ordered Ge₀.₅Si₀.₅O₂ in Cmmm was studied in DFT (PBE), where its volume per atom equals 9 Å³ per atom. Nb2 Se8 Ti1 V1 in C2/m was studied in r2SCAN meta-GGA, where its calculated band gap Eg equals 0.0 eV. Within DFT (PBEsol), In6 O12 Te1 in R3̄ (remark: doubtful) is found to have a hole effective mass (harmonic mean over directions) of 1.587 m_e. Within PBE+U, Na3Li2CrO4 in Pmn21 is found to have a largest on-site spin moment of 2.870 μB. Within PET-OMat-S (machine-learned potential), FeSi-type RuSi in P213 is found to have a volume per atom of 13 Å³ per atom. B1 In1 N2 in P3m1 was studied in PET-OMAD-S (machine-learned potential), where its softest optical mode frequency at q = 0 (negative if unstable) equals 190.1 1/cm. Cd2 Mg1 O4 Sn1 in P4mm (under an applied pressure of 10 GPa) was studied in DFT (PBE), where its volume per atom equals 13 Å³ per atom. Within DFT (PBE), Ru2GeSi in P21 (-0.75% uniaxial strain along [010]) is found to have a first-shell Ge bond distance (max.) of 3.041 Å and an average Poisson strain of 0.277 %. Within SevenNet-l3i5 (machine-learned potential), O2 Sc2 Te1 in I4/mmm (remark: without LO-TO splitting) is found to have a maximum zone-center phonon frequency (no LO-TO splitting) of 489 1/cm. Within rev-vdW-DF2, ordered Sn₀.₅Ge₀.₅O₂ in Pnc2 ((001) in-plane biaxial strain of +3%, no out-of-plane cell relaxation) is found to have an electron effective mass m* of 0.13 m_e. MoCrNi2 in P4/mmm (+2.4% biaxial strain in the (001) plane) was studied in PBEsol+SOC (remark: doubtful), where its calculated band gap Eg equals 0.0 eV. Within PET-OMat-S (machine-learned potential), Mo1 Nb2 W2 in Cm (biaxially strained by -1.5% in the (001) plane) is found to have a strain energy of 6.833 meV atom⁻¹ and a ⟨σ∥⟩ (tension positive) of -4.350 GPa. V2RuCoSi2 in Pmn21 (+3.6% shear strain between [010] and [001]) was studied in r2SCAN meta-GGA, where its calculated band gap Eg equals 0.0 eV. Within DFT (PBE), Ag1 In1 O1 S1 in P3m1 is found to have a DOS within ~0.2 eV of EF of 0.393 states/eV per atom and a Fermi velocity averaged over the Fermi surface of 2.898 10⁵ m/s. TiSiO4 in F-43m (at 2 GPa) was studied in WC, where its volume per atom equals 20 Å³ per atom. Co1 Cu1 Ni1 in P3m1 (-2.4% axial strain along [112̄0] at fixed cross-section) was studied in EAM (force field), where its strain energy equals 6.282 meV atom⁻¹ and its uniaxial stress (tension positive) equals -7.809 GPa. Co4 Ge1 Mg1 in P6̄m2 was studied in SevenNet-l3i5 (machine-learned potential), where its Hill shear modulus equals 54.36 GPa, its E_Hill equals 145.3 GPa, its elastic stiffness constant C11 equals 248.8 GPa, its elastic stiffness constant C12 equals 119.4 GPa, its elastic stiffness constant C13 equals 67.22 GPa and its elastic stiffness constant C33 equals 323.8 GPa. SnC (tin monocarbide) in Pnnm was studied in DFT (PBEsol), where its DOS within ~0.2 eV of EF equals 0.102 states/eV per atom. Cs₂S₃ (dicesium trisulfide) in Cmc2₁ was studied in DFT (PBEsol), where its hole effective mass (harmonic mean over directions) equals 3.031 m_e. K4ZrCO6 in Imm2 was studied in DFT (PBEsol), where its electron effective mass m* equals 0.58 m_e. Sn2 V1 in P6₄22 was studied in DFT (PBEsol), where its DOS within ~0.2 eV of EF equals 0.710 states/eV per atom, its spin polarization near EF equals 29.49 % and its largest on-site spin moment equals 0.507 μB. Within DFT (PBE), RuFe2Pd in P4/mmm (remark: doubtful) is found to have a magnetic moment per atom of 0.0 μB per atom. Within DFT (PBE), a sheet of HfSnS2Se2 (-0.8% biaxial strain in its plane) is found to have a work function of 6.1 eV. Within DFT (PBEsol), O6 Si2 Ti1 in C2 (biaxially strained by -0.5% in the (100) plane) is found to have a softest optical mode frequency at q = 0 (negative if unstable) of 76.56 1/cm, a mean high-frequency relative permittivity of 2.902 and a mean long-wavelength refractive index of 1.704. When FeSi (P213) is measured, the formation enthalpy is -75 kJ/mol. Within DFT (PBE), FeSi (iron monosilicide) in Fm3̄m (remark: not the ground state) is found to have a formation energy from the elements of 0.3 eV per atom. Experimentally, SiC (R3m) has a volume of 10.36 Å³/atom (diffraction). SiC (carborundum) in P3m1 was studied in r²SCAN+rVV10, where its volume per atom equals 11 Å³ per atom. CdZnSc4O8 in F-43m (+3% shear strain between [110] and [001]) was studied in r2SCAN meta-GGA, where its electron effective mass m* equals 0.41 m_e. Au1 Cu1 Sn2 in P3̄m1 (biaxially strained by -0.8% in the (0001) plane) was studied in DFT (PBE), where its strain perpendicular to the (0001) plane equals 0.567 %. Within PET-MAD-S 1.6 (machine-learned potential), Ga1 O6 Pb2 Sb1 in P4/mmm is found to have a compression modulus of 167 GPa. As measured, unstrained TiO2 (anatase, I41/amd) has a smallest direct gap of 3.5 eV. Within HSE06 hybrid DFT, anatase TiO2 in I41/amd (-1% uniaxial strain along [001]) is found to have a calculated Eg (direct) of 3.954 eV. Within DFT (PBE), rock-salt strontium monotelluride in Fm3̄m (biaxially strained by -0.8% in the (001) plane) is found to have a volume per atom of 37 Å³ per atom. Within PBE+U, C6 Gd2 La1 Ru8 in Fmmm is found to have a largest on-site spin moment of 6.930 μB.